Calculated properties

formula  space group  system  measured  functional  V/N [A^3/atom]
SiO2  Fd-3m  +2.4% uniaxial strain along [111]  unstrained SiO2 (Fd-3m): volume 15.04 Å³/atom (diffraction)  Vashishta (force field)  18
Ge1 In3  Fm-3m  -  -  RPBE  27
As1 Br1 Cu2  P3m1  ε_[11-20] = +1.5%, uniaxial  -  DFT (PBE)  21
Ba2 O6 Sn1 Zr1  P4/mmm  -  -  rigid-ion Morse (force field)  14